Calculated properties

ZrIr2 (space group Cmmm), on the lattice of TiIr2 by MACE-MPA-0 (machine-learned potential) -> lowest q = 0 optical phonon frequency ν$_{opt}$ (minus sign if imaginary) 108.5 cm⁻¹
ZrNb3C4 (space group I4/mmm) by DFT-r2SCAN -> calculated density 7.447 g/cm3, mean nearest-neighbour distance 2.259 Å, lattice constant a 4.536 Å, lattice parameter c 9.062 Å, mean bond length between the Nb site and its 6 nearest neighbours 2.265 Å
Rb$_2$LiBi (space group No. 63), (001) in-plane biaxial strain of +1% by DSH -> computed lowest direct band-gap energy E$_{dir}$ 1.380 eV
MgSc$_3$Pd$_2$ (space group No. 123) by HISS -> K$_0$ 82 GPa
Ag$_2$SiSeTe$_2$ (space group No. 36) by DFT-PBEsol -> K$_0$ 51 GPa
GePb$_2$Te$_3$ (space group No. 164) by DFT-PBEsol -> computed lowest direct band-gap energy E$_{dir}$ 0.544 eV
CsK$_2$I$_3$ (space group No. 164) by DFT-HSE06 -> calculated density 3.277 g/cm3, mean nearest-neighbour distance 3.645 Å, lattice constant a 5.196 Å, lattice parameter c 12.82 Å, mean bond length between the I site and its 6 nearest neighbours 3.687 Å
LaCuSnS$_3$ (space group No. 11) by vdW-DF-cx -> volume 22.7 Å^3/atom
Zn5SSe4 (space group I-4) by DFT-PBEsol -> static relative permittivity 10.1
half-Heusler TaIrGe, (110) in-plane biaxial strain of +2% by DFT-PBEsol -> volume 18.0 Å^3/atom
CdIn2SnAs4 (space group I-42m) by DFT-r2SCAN -> volume 28.4 Å^3/atom
SrHgAsI (space group No. 166) by PET-OMat-S+D3(BJ) (machine-learned potential) -> formation energy from the elements -1.00 eV/atom
Ta2Pd (space group I4/mmm) by DFT-PBEsol -> density of states within about 0.2 eV of the Fermi energy 0.864 states/eV per atom, mean Fermi speed 4.046 10⁵ m/s
fluorite-type PtGa$_2$, +1% [001] uniaxial strain by TPSS -> volume 17.6 Å^3/atom; vs measured: unstrained PtGa2 (Fm-3m): volume 17.21 Å³/atom (diffraction)
Ga$_2$AlBN$_4$ (space group No. 156) by DFT-PBEsol -> volume 9.8 Å^3/atom
orthorhombic ordered In0.2Ga0.2Al0.6P (space group Imm2, #44), (001) biaxial strain, ε∥ = +1%, ε⊥ = 0 by GFN1-xTB (tight binding) -> elastic strain energy 2.154 meV per atom, direction-averaged in-plane stress σ$_{ip}$ (positive for tension) 1.495 GPa
SnGeSi (space group No. 164) by DFT-r2SCAN -> volume 25.6 Å^3/atom
Cd$_2$HgZnSe$_4$ (space group No. 82) by DFT-PBEsol -> volume 26.7 Å^3/atom
PtNiB2 (space group Pmn21) by DFT-r2SCAN -> density of states within about 0.2 eV of the Fermi energy 0.345 states/eV per atom
V5Cr (space group P4/mmm), on the lattice of Ta5Cr by DFT-r2SCAN (remark: doubtful) -> lowest q = 0 optical phonon frequency ν$_{opt}$ (minus sign if imaginary) 54.89 cm⁻¹
Cd3BiClI2 (space group Pm) by B1WC -> computed lowest direct band-gap energy E$_{dir}$ 0.840 eV
thortveitite-type Sc2Ge2O7 (space group C2/m) by DFT-HSE06 -> lattice constant a 6.559 Å, unit cell dimension b 8.728 Å, lattice parameter c 4.923 Å, calculated density 4.195 g/cm3, mean nearest-neighbour distance 1.802 Å, interaxial angle β in the conventional cell 102.7 deg
La$_2$FeAlO$_6$ (space group No. 87) by DFT-r2SCAN (remark: not the ground state) -> formation energy from the elements -3.18 eV/atom
K$_2$NaLiSSe (space group No. 25), (100) in-plane biaxial strain of +0.5% by DFT-PBEsol -> static relative permittivity 10.8
Al3GaN2AsSb (space group Pmm2) by WC -> density of states within about 0.4 eV of the Fermi energy 0.176 states/eV per atom
Si$_5$C$_2$Ge$_2$Sn (space group No. 160) by DFT-r2SCAN (remark: without LO-TO splitting) -> highest optical phonon frequency at Γ 750 cm⁻¹
InGaSn$_2$ (space group No. 123) by optPBE-vdW (remark: without LO-TO splitting) -> highest optical phonon frequency at Γ 109 cm⁻¹
Mg$_2$Hg$_2$S$_3$Se (space group No. 156) by PET-OMat-S (machine-learned potential) -> G$_{Hill}$ 16.89 GPa, Hill Young's modulus E$_H$ 45.41 GPa, C$_{11}$ 72.26 GPa, C$_{12}$ 40.26 GPa, C$_{13}$ 33.52 GPa, C$_{33}$ 79.33 GPa
wurtzite SiGe, at a pressure of 2 GPa by DFT-HSE06 -> volumetric change -2.208 %
Sc$_4$Au$_3$In (space group No. 166), (10$\bar{1}$0) in-plane biaxial strain of -2% by PET-OMat-S (machine-learned potential) -> elastic strain energy 7.003 meV per atom, direction-averaged in-plane stress σ$_{ip}$ (positive for tension) -2.764 GPa
Zr3TiSe2Te6 (space group P2/m), +1% biaxial strain in the (001) plane by optB88-vdW -> density of states within about 0.4 eV of the Fermi energy 0.359 states/eV per atom
In$_3$GaN$_2$As$_2$ (space group No. 8), (010) in-plane biaxial strain of +0.5% by DFT-r2SCAN -> elastic strain energy 0.566 meV per atom, direction-averaged in-plane stress σ$_{ip}$ (positive for tension) 0.911 GPa